Calculated properties

At the DFT-PBEsol level, Ca₂AuO₂Cl (R-3m, rhombohedral) shows a cell volume per atom of 18.5 A^3/atom.
At the PET-OMat-S (machine-learned potential) level, Sn2SeTe (P4/mmm) shows a cell volume per atom of 30.4 A^3/atom.
According to r2SCAN+D3(BJ), C₁₀H₈Cl₂F₂N₂Pt (P-1, triclinic) has an electron band mass of 2.43 m_0.
According to r2SCAN+rVV10, C4H5BrClN3 (P-1) (at 1 GPa) (remark: doubtful) has an electron band mass of 3.75 m_0.
At the rev-vdW-DF2 level, ordered GaTe₀.₂₅Se₀.₇₅ (P6₃mc, hexagonal) shows an electron band mass of 0.07 m_0.
According to vdW-DF, Zn2SnGeO6 (R3) has a formation energy per atom of -1.52 eV/atom.
At the r2SCAN+D3(BJ) level, ZrPtS₄ (P2/m, monoclinic) (+2% (100) biaxial strain) shows a unit cell dimension a of 5.674 Å, a cell parameter along the b axis of 3.687 Å, a unit-cell parameter c of 6.036 Å, a D_calc of 5.454 g cm⁻³, a nearest-neighbor distance averaged over all atoms of 2.455 Å and a min. Zr–1NN distance of 2.568 Å.
According to hybrid DFT (HSE06), SrCo3O4 (Cmmm) has a maximum atom-resolved spin moment of 2.639 μ_B.
At the DFT-PBEsol level, NaAs3O4I2 (Amm2) (at 4 GPa) shows a calculated bandgap energy of 0.67 eV.
According to PBEsol+D3(BJ), xenon (P6₃/mmc, hexagonal) has a cell volume per atom of 53.1 A^3/atom.
According to PET-OMat-S (machine-learned potential), Ti₄CrNi₃ (P4/mmm, tetragonal) has an arithmetic mean of the Voigt and Reuss shear moduli of 32.32 GPa, a Hill-averaged Young's modulus of 90.43 GPa, a c11 of 181.0 GPa, a c12 of 131.4 GPa, a c13 of 138.1 GPa and a c33 of 167.2 GPa.
According to hybrid DFT (HSE06), Ir3CuAl6 (P3m1) has a DOS within ~0.2 eV of EF of 0.315 states/eV per atom.
At the DFT (r2SCAN) level, Mg₂Sn₂STe₃ (P4mm, tetragonal) shows a formation energy per atom of -0.63 eV/atom.
At the DFT (r2SCAN) level, CoPd₅ (P-62m, hexagonal) (uud state) shows a magnetization M of 0.25 Bohr magnetons per atom.
According to DFT (LDA), lithium thioantimonate (I4/mmm, tetragonal) (6 GPa) (remark: doubtful: the average over energy may be far from the value at the Fermi level itself, and can even change the other way) has a DOS within ~0.2 eV of EF of 0.475 states/eV per atom.
According to DFT-PBEsol, U₂RuGa₈ (P4/mmm, tetragonal) (uniaxially strained by +0.8% along [001]) (remark: not the ground state) has an avg. transverse strain εT of -0.262 %.
According to MACE-MPA-0+D3(BJ) (machine-learned potential), C₂H₇N₃O₂ (P-1, triclinic) (+1.2% (010) biaxial strain) has a strain energy Es of 0.249 meV atom⁻¹ and an avg. in-plane stress (+ = tension) of 0.338 GPa.
At the HSEsol level, weberite-type La₃NbO₇ (Pnma, orthorhombic) shows a calculated bandgap energy of 4.54 eV. When La3NbO7 (phase not stated) is measured, the band gap is 3.9 eV (powder).
According to DFT-PBEsol, Ni3In (P63/mmc) (+3% biaxial strain in the (0001) plane) has a magnetization M of 0.11 Bohr magnetons per atom.
According to rVV10, In2Te3 (Imm2) has a formation energy per atom of -0.27 eV/atom. When In2Te3 (F-43m) is measured, the formation enthalpy is -191.7 kJ/mol.
According to rVV10, C₄H₈N₁₀O₈ (P-1, triclinic) (+3% (001) biaxial strain) has a cell volume per atom of 9.9 A^3/atom. As measured, unstrained C4H8N10O8 (P-1) has a volume of 9.79 Å³/atom (296 K, diffraction).
According to r2SCAN+SOC, V₂Pt₂Se₅Te₃ (P3m1, trigonal) has a DOS within ~0.4 eV of EF of 0.522 states/eV per atom, a maximum atom-resolved spin moment of 1.773 μ_B and a maximum on-site orbital magnetic moment (absolute value) of 0.061 μ_B.
At the DFT-PBEsol level, YbMn2Ga2 (I4/mmm) (remark: not the ground state; without LO-TO splitting) shows a highest Γ-point phonon frequency of 259 cm^-1.
At the DFT-PBEsol level, CaIrAu (Imma, orthorhombic) shows a reflectance R at λ = 589 nm of 60.04 %, a real refractive index (589 nm) of 2.708, an extinction coefficient κ (λ = 589 nm) of 3.655, a real refractive index (193 nm) of 1.626 and an extinction coefficient κ (λ = 193 nm) of 1.291.
At the BEEF-vdW level, CB₄Cl₆O (R3m, rhombohedral) (1 GPa) shows an electron band mass of 3.53 m_0.
According to DFT-PBEsol, Nb₁₁Ru (Immm, orthorhombic) (uniaxially strained by +3% along [010]) has a cell volume per atom of 17.2 A^3/atom.
According to AM05, Pt₃Ni₅ (P4/mmm, tetragonal) (remark: doubtful: it includes the strain energy of another functional's geometry) has a formation energy per atom of -0.04 eV/atom.
At the r2SCAN+rVV10 level, RuFeP4 (P2/m) (+2% biaxial strain in the (001) plane) shows a cell volume per atom of 14.0 A^3/atom.
At the DFT-PBEsol level, Mn₂FeGa₃ (P4/mmm, tetragonal) shows a DOS within ~0.4 eV of EF of 0.686 states/eV per atom, a spin polarisation near the Fermi level of -35.19 % and a maximum atom-resolved spin moment of 2.400 μ_B.
According to WC, GdTlSe₂ (R-3m, rhombohedral) has a maximum atom-resolved spin moment of 6.925 μ_B.
According to PBEsol+DMFT, TiNi₃Ge₂ (P6₃/mmc, hexagonal) has a largest persistent d-electron local moment in the paramagnet of 0.164 μ_B, a largest unscreened (instantaneous) d-shell local moment of 1.638 μ_B and a quasi-particle mass in units of the bare band mass of 1.273.
According to PET-OMAD-S (machine-learned potential), ordered Zr₀.₇₅Ti₀.₂₅As (P3m1, trigonal) has an arithmetic mean of the Voigt and Reuss shear moduli of 64.03 GPa, a Hill-averaged Young's modulus of 163.4 GPa, a c11 of 168.9 GPa, a c12 of 82.09 GPa, a c13 of 101.2 GPa and a c33 of 194.3 GPa.